| Compound | Symmetry | System | Theory | Remark | Result | experiment |
|---|---|---|---|---|---|---|
| cuprous selenide | P4_32_12 | - | HSE | doubtful: it relaxed to a cell whose proportions differ from the given one's by over 8% | calculated lowest direct band-gap energy E_dir 1.252 eV | Cu2Se (fluorite, Fm-3m): band gap = 1.2 eV (300 K, direct, uncertain) |
| trigonal AgC2N3 | P3121 | +6.75% shear strain between [0001] and [11-20] | TM | - | strain energy 0.703 meV/atom; shear stress 0.235 GPa | - |
| wurtzite beryllium telluride | - | +0.75% biaxial strain in the (11-20) plane | r²SCAN | - | length of lattice vector a 4.008 angstrom; lattice constant c 6.640 angstrom; crystal density 4.938 g/cm^3; average nearest-neighbour interatomic distance 2.454 angstrom; shortest Te nearest-neighbour distance 2.454 angstrom; longest Te–X distance (X = first-shell neighbor) 2.476 angstrom | unstrained BeTe (F-43m): density = 5.09 g/cm³ |
| ReS8TiV2 | Pmm2 | - | vdW-DF2 | - | near-Fermi-level density of states (DOS, window half-width ≈ 0.4 eV) 0.288 states/eV per atom; spin polarization P close to the Fermi level 41.74 %; maximum atom-resolved spin moment 0.887 μ_B | - |
| Mg2RuSc2 | I4/mmm | - | r2SCAN+SOC | - | near-Fermi-level density of states (DOS, window half-width ≈ 0.2 eV) 0.436 states/eV per atom | - |
| tantala | Pmmn | +1% uniaxial strain along [001] | r²SCAN | - | length of lattice vector a 3.833 angstrom; b-axis lattice constant 12.97 angstrom; lattice constant c 3.915 angstrom; crystal density 7.542 g/cm^3; average nearest-neighbour interatomic distance 1.890 angstrom; shortest O nearest-neighbour distance 1.838 angstrom | unstrained Ta2O5 (rhombic): density = 8.2 g/cm³ |
| Co3Ga4Mn | P4/mmm | +1% uniaxial strain along [001] | GGA-PBEsol | - | near-Fermi-level density of states (DOS, window half-width ≈ 0.2 eV) 0.425 states/eV per atom; spin polarization P close to the Fermi level -3.35 %; maximum atom-resolved spin moment 2.396 μ_B; strain energy 0.233 meV/atom; stress along the uniaxial loading direction (positive for tension) 0.774 GPa | - |
| t-hafnia | - | +2.4% biaxial strain in the (100) plane | SCAN+rVV10 | - | atomic volume 11.1 Å³ per atom | unstrained HfO2 (P21/c): volume = 11.53 Å³/atom (diffraction) |
| HgPbSe2Te2Zn2 | Cm | - | HSE | - | ΔE_f -0.48 eV atom⁻¹ | - |
| Ba3Hf2O9Ti | P-3m1 | - | SevenNet-0 (machine-learned potential) | - | atomic volume 14.2 Å³ per atom | - |
| ReSTe | F-43m | - | LAK | doubtful: it includes the strain energy of another functional's geometry | ΔE_f -0.40 eV atom⁻¹ | - |
| BaSiZn | P-6m2 | - | optB88-vdW | - | calculated band-gap energy 0.00 eV | - |
| C2Ge3La2SiW4 | I4mm | +0.8% uniaxial strain along [110] | r²SCAN | - | length of lattice vector a 6.021 angstrom; lattice constant c 11.19 angstrom; crystal density 10.50 g/cm^3; average nearest-neighbour interatomic distance 2.355 angstrom; shortest Si nearest-neighbour distance 2.500 angstrom; longest Si–X distance (X = first-shell neighbor) 2.585 angstrom | - |
| Al3GaInSb5 | Imm2 | - | HSE | - | atomic volume 30.3 Å³ per atom | - |
| K2YTlI6 | R3 | - | HISS | - | calculated band-gap energy 4.25 eV | - |
| AgCu2Pd6Zn3 | P-1 | - | r2SCAN+SOC | doubtful: it includes the strain energy of another functional's geometry | ΔE_f -0.26 eV atom⁻¹ | - |